DFT results

Calculations on LaNi2Sn2 (space group I4/mmm) with MACE-MPA-0 (machine-learned potential) yield a mean atomic volume of 21 Å³/atom. Calculations on monoclinic MoSeS (molybdenum sulfide selenide) (space group #12) (+2% biaxial strain in the (100) plane) with r2SCAN+D3(BJ) yield a mean atomic volume of 20 Å³/atom. Calculations on V2RuCoGe2 (space group Pmn21) with DFT-PBEsol yield a mean atomic volume of 13 Å³/atom. Calculations on Sc3PbC (space group Pm-3m) with DFT-PBEsol yield a mean atomic volume of 18 Å³/atom. With DFT-PBEsol, we obtain for tetragonal BaSe3 (barium triselenide) (space group #113) a mean atomic volume of 27 Å³/atom. Measurements on it find a volume of 28.15 Å³/atom (diffraction). With PET-OMAD-S (machine-learned potential), we obtain for tetragonal BaCdSb2 (space group #139) a mean atomic volume of 31 Å³/atom. With DFT-PBE, we obtain for niccolite (nickel arsenide) a mean atomic volume of 15 Å³/atom. As measured, it has a volume of 14.07 Å³/atom (diffraction). Calculations on trigonal PdInSn2 (space group #164) (-1.2% biaxial strain in the (10-10) plane) with PET-OMat-S (machine-learned potential) yield a mean atomic volume of 25 Å³/atom. Calculations on monoclinic ZrPtS2Se2 (space group #6) with PBE+D3(BJ) yield a mean atomic volume of 21 Å³/atom. Calculations on tetragonal YIn4N5 (space group #139) with DFT (r2SCAN) yield a mean atomic volume of 13 Å³/atom. With DFT-PBEsol, we obtain for trigonal CdZnS2 (space group #156) a mean atomic volume of 22 Å³/atom. With DFT-PBE, we obtain for monoclinic Ag2TeO3 (silver tellurite) (space group #12) a mean atomic volume of 20 Å³/atom. Measurements on Ag2TeO3 (P21/c) find a volume of 15.13 Å³/atom (diffraction). With PET-OMat-S (machine-learned potential), we obtain for thortveitite-type indium disilicate (-3% biaxial strain in the (100) plane) a mean atomic volume of 12 Å³/atom. Experiment gives unstrained In2Si2O7 (C2/m) a volume of 11.89 Å³/atom (300 K, diffraction). With DFT (r2SCAN), we obtain for Ru2TaSn (space group Fm-3m) a mean atomic volume of 16 Å³/atom. With DFT (LDA), we obtain for tetragonal Co2SiGe (space group #123) (+2% uniaxial strain along [110]) a mean atomic volume of 11 Å³/atom. Calculations on tetragonal NaAgF2 (space group #123) with PET-MAD-S 1.6 (machine-learned potential) yield a mean atomic volume of 14 Å³/atom. With DFT-PBE, we obtain for alpha-silver antimony sulfide (space group #15) a mean atomic volume of 25 Å³/atom. As measured, it has a volume of 23.17 Å³/atom (diffraction). With PET-MAD-S 1.6 (machine-learned potential), we obtain for tetragonal GeSb2Se4 (space group #119) (at 1 GPa) a mean atomic volume of 26 Å³/atom. Calculations on rhombohedral V5CN4 (space group #166) (-2% biaxial strain in the (11-20) plane) with DFT (r2SCAN) yield a mean atomic volume of 8 Å³/atom. Calculations on orthorhombic NaCoCl3 (space group #63) with DFT-PBEsol yield a mean atomic volume of 19 Å³/atom. Calculations on cubic TlCaCl3 (thallium calcium chloride) (space group #221) with DFT (r2SCAN) yield a mean atomic volume of 30 Å³/atom. With PET-OMat-S (machine-learned potential), we obtain for rhombohedral KYS2 (space group #166) a mean atomic volume of 26 Å³/atom. Measurements on it find a volume of 25.54 Å³/atom (293 K, diffraction). With DFT-PBEsol, we obtain for monoclinic YGa2N3 (space group #8) a mean atomic volume of 13 Å³/atom. With DFT-PBE, we obtain for tetragonal SnWO5 (space group #107) a mean atomic volume of 19 Å³/atom. Calculations on rock-salt ZrN (space group Fm-3m) (-2.4% uniaxial strain along [001]) with optB86b-vdW yield a mean atomic volume of 12 Å³/atom. Measurements on unstrained ZrN (Fm-3m) find a volume of 11.99 Å³/atom (diffraction). Calculations on Cd2SeTe (space group P3m1) with DFT-PBE yield a mean atomic volume of 33 Å³/atom. With DFT-PBE, we obtain for LiCuB2Si2 (space group P-3m1) a mean atomic volume of 13 Å³/atom. With DFT-PBEsol, we obtain for SrInSn (space group Pnma) a mean atomic volume of 29 Å³/atom. With rigid-ion Morse (force field), we obtain for NiO (space group R-3m) (-2% uniaxial strain along [11-20]) a mean atomic volume of 9 Å³/atom. When unstrained NiO (Fm-3m) is measured, the volume is 9.08 Å³/atom (diffraction). Calculations on monoclinic RuFeTe4 (space group #10) (-1% uniaxial strain along [010]) with DFT (LDA) yield a mean atomic volume of 21 Å³/atom. With DFT-PBEsol, we obtain for tetragonal SmRh2InBi (space group #107) a mean atomic volume of 22 Å³/atom. With RPBE, we obtain for tetragonal RuNiCuAl (space group #99) (-1% uniaxial strain along [001]) a mean atomic volume of 13 Å³/atom.